Calculated properties

With r2SCAN+rVV10, we obtain for AsSb (space group P63/mmc) an atomic volume of 24.6 Å³/atom. In experiments on AsSb (R-3m), the volume is 25.35 Å³/atom (diffraction). Calculations on MnCo2 (space group Fd-3m) with r2SCAN yield an atomic volume of 12.2 Å³/atom. With r2SCAN, we obtain for Hf$_{4}$AuGeC$_{2}$ (space group #187) ((0001) plane strained biaxially by -3%) an atomic volume of 15.5 Å³/atom. With LDA, we obtain for SnGe2O6 (space group P-31m) an atomic volume of 9.9 Å³/atom. Calculations on Zr$_{2}$Mn$_{6}$B (space group #225) (120° spin configuration) with PBEsol yield an atomic volume of 12.4 Å³/atom. Calculations on CaAl$_{2}$Te$_{4}$ (space group #111) with r2SCAN yield an atomic volume of 36.9 Å³/atom. Calculations on C$_{3}$H$_{5}$NS$_{2}$ (space group #2) (at 3 GPa) with MACE-MPA-0+D3(BJ) (machine-learned potential) yield an atomic volume of 9.9 Å³/atom. Experiment gives C3H5NS2 (P-1) at ambient pressure a volume of 11.34 Å³/atom (120 K, diffraction). With r2SCAN, we obtain for hcp Fe (space group P63/mmc) an atomic volume of 9.9 Å³/atom. As measured, Fe (Im-3m) has a volume of 11.84 Å³/atom (diffraction).